{"formula": "hcp hafnium", "xc": "DFT-PBEsol", "calculated density [g/cc]": 13.71, "nearest-neighbor distance averaged over all atoms [angstrom]": 3.095, "unit-cell edge length a [angstrom]": 3.160, "length of lattice vector c [angstrom]": 5.001, "average Hf-site bond length (12 nearest neighbors) [angstrom]": 3.127, "experimental value": "density = 13.4 g/cm³ (298 K), a = 3.195, c = 5.051 Å (α)"}
{"formula": "Co1 Ru1 Si6 Ti1", "sg": "I4mm, tetragonal", "xc": "DFT-PBEsol", "remark": "doubtful: it includes the strain energy of another functional's geometry", "formation energy [eV/atom]": -0.38}
{"formula": "Ca1 Ir1 O1 S2", "sg": "Cmcm, orthorhombic", "case": "pressurized to 10 GPa", "xc": "DFT (r2SCAN)", "mean atomic volume [Å³/atom]": 14.9}
{"formula": "Zr2MoWSi8", "sg": "C222", "xc": "TPSS", "remark": "doubtful: it includes the strain energy of another functional's geometry", "formation energy [eV/atom]": -0.47}
{"formula": "Ga2 In1 N6 Sc3", "sg": "P3m1, trigonal", "case": "biaxially strained by -3.6% in the (0001) plane", "xc": "DFT-PBEsol", "min. optical phonon freq. at Γ (imag. as negative) [1/cm]": 79.87}
{"formula": "ZB gallium arsenide", "xc": "DFT-PBE", "remark": "without LO-TO splitting", "highest optical phonon frequency at Γ [1/cm]": 248, "experimental value": "highest zone-centre phonon = 269 cm⁻¹ (far-infrared ellipsometry)"}
{"formula": "sodium lutetium sulfide", "sg": "R-3m, rhombohedral", "case": "under uniaxial strain of +3% in the [1-100] direction", "xc": "DFT-PBEsol", "theoretical lowest direct band-gap energy E_dir [eV]": 3.029}
{"formula": "Al4 Ni3", "sg": "C2/m, monoclinic", "case": "under uniaxial strain of -0.5% in the [001] direction", "xc": "DFT-PBE", "unit-cell edge length a [angstrom]": 11.46, "lattice constant b [angstrom]": 3.888, "length of lattice vector c [angstrom]": 4.776, "calculated density [g/cc]": 4.656, "nearest-neighbor distance averaged over all atoms [angstrom]": 2.415, "minimum first-shell distance around Ni [angstrom]": 2.405}
{"formula": "As1 Nb4 P3", "sg": "C2, monoclinic", "case": "under uniaxial strain of +2% in the [010] direction", "xc": "DFT-PBEsol", "energy difference ΔE with respect to the unstrained lattice [meV/atom]": 3.778, "uniaxial stress σ (positive in tension) [GPa]": 3.842}
{"formula": "Ba2 O6 Ti1 Zr1", "sg": "Amm2, orthorhombic", "case": "biaxially strained by +1% in the (100) plane", "xc": "rigid-ion Morse (force field)", "remark": "doubtful", "energy difference ΔE with respect to the unstrained lattice [meV/atom]": 2.762, "mean biaxial stress (tension positive) [GPa]": 3.125}
{"formula": "GaAl2Sb3", "sg": "P3m1", "xc": "DFT-PBEsol", "calculated density [g/cc]": 4.671, "nearest-neighbor distance averaged over all atoms [angstrom]": 2.656, "unit-cell edge length a [angstrom]": 4.345, "length of lattice vector c [angstrom]": 10.63, "average Sb-site bond length (4 nearest neighbors) [angstrom]": 2.660}
{"formula": "GeSi4C5", "sg": "R3m", "xc": "DFT (LDA)", "DOS near E_F (about ±0.2 eV) [states/eV per atom]": 0.185}
{"formula": "MnFeCoPd", "sg": "Amm2", "case": "+3% biaxial strain in the (001) plane", "xc": "DFT-PBEsol", "net magnetization [μB/atom]": 2.22}
{"formula": "NbW3CrN5", "sg": "P3m1", "xc": "DFT (LDA)", "net magnetization [μB/atom]": 0.00}
{"formula": "HfTi3MoN5", "sg": "R3m", "xc": "DFT (r2SCAN)", "remark": "doubtful: it includes the strain energy of another functional's geometry", "formation energy [eV/atom]": -1.61}
{"formula": "Cu6 Ge1 Sn1", "sg": "Pmm2, orthorhombic", "xc": "DFT (r2SCAN)", "mean atomic volume [Å³/atom]": 13.2}
{"formula": "KLaZr2O6", "sg": "Fm-3m", "xc": "LDA+U", "isotropic Poisson ratio (VRH)": 0.279, "longitudinal sound velocity v_l (polycrystalline) [km/s]": 7.456, "v_t (polycrystal) [km/s]": 4.129, "Debye characteristic temperature from elastic data [K]": 573.0}
{"formula": "tetragonal NaTaO3", "sg": "P4/mbm", "xc": "DFT-PBE", "mean atomic volume [Å³/atom]": 12.3, "experimental value": "NaTaO3 (Pnma): volume = 11.74 Å³/atom (diffraction)"}
{"formula": "Al4 As3 Sb1", "sg": "P-43m, cubic", "xc": "PBEsol0", "theoretical E_g [eV]": 2.02}
{"formula": "Ba1 Mo1 Se4", "sg": "I41/a, tetragonal", "xc": "DFT-PBEsol", "remark": "without LO-TO splitting", "highest optical phonon frequency at Γ [1/cm]": 353}
{"formula": "Al3 C5 Ta3", "sg": "P63/mmc, hexagonal", "case": "under uniaxial strain of -1% in the [1-100] direction", "xc": "DFT-PBEsol", "mean atomic volume [Å³/atom]": 11.0}
{"formula": "Al1 Ga1 P1 Sb1", "sg": "Pmm2, orthorhombic", "xc": "DFT (LDA)", "remark": "doubtful: the gap is so narrow that the bands may be inverted", "directional harmonic mean hole mass ⟨1/m_h*⟩⁻¹ [m_0]": 0.159}
{"formula": "AlB3N4", "sg": "Pmm2", "xc": "rev-vdW-DF2", "mean atomic volume [Å³/atom]": 10.0}
{"formula": "L10 NiFe", "sg": "P4/mmm", "case": "-4.5% biaxial strain in the (001) plane, other dimensions held", "xc": "DFT-PBE", "net magnetization [μB/atom]": 1.44, "experimental value": "unstrained Fe0.5Ni0.5 (alloy, Fm-3m): saturation moment per atom = 1.65 μB (magnetisation)"}
{"formula": "HfTi3O8", "sg": "C222", "xc": "PBEsol+U", "remark": "doubtful", "directional harmonic mean hole mass ⟨1/m_h*⟩⁻¹ [m_0]": 2.546}
{"formula": "TiNbAl2", "sg": "P4/mmm", "xc": "DFT-PBE", "remark": "without LO-TO splitting", "highest optical phonon frequency at Γ [1/cm]": 304}
{"formula": "Al1 In1 O6 Sc2", "sg": "R3, rhombohedral", "xc": "DFT-PBEsol", "min. optical phonon freq. at Γ (imag. as negative) [1/cm]": 164.3, "mean clamped-ion dielectric constant": 4.488, "long-wavelength index of refraction (isotropic average)": 2.119, "extraordinary minus ordinary refractive index": -0.058}
{"formula": "Nb1 O6 Sr2 Ti1", "sg": "P4/mmm, tetragonal", "xc": "DFT-PBE", "DOS near E_F (about ±0.2 eV) [states/eV per atom]": 0.203}
{"formula": "C1 O8 Si3", "sg": "Fmm2, orthorhombic", "xc": "DFT (r2SCAN)", "remark": "doubtful", "directional harmonic mean hole mass ⟨1/m_h*⟩⁻¹ [m_0]": 1.488}
{"formula": "MoMnO4", "sg": "Cmmm", "xc": "DFT (r2SCAN)", "remark": "doubtful: it includes the strain energy of another functional's geometry", "formation energy [eV/atom]": -2.11, "experimental value": "MoMnO4 (C2/m): formation enthalpy = -1190 kJ/mol (298 K, thermochemical tables)"}
{"formula": "C4 Mo3 Ta1", "sg": "Pm-3m, cubic", "case": "cell parameters taken from TaTi3C4", "xc": "SevenNet-0 (machine-learned potential)", "bulk modulus [GPa]": 337}
{"formula": "Co1 I4 Ni1", "sg": "C2/m, monoclinic", "case": "biaxially strained by +1% in the (100) plane", "xc": "vdW-DF-C09", "net magnetization [μB/atom]": 0.49}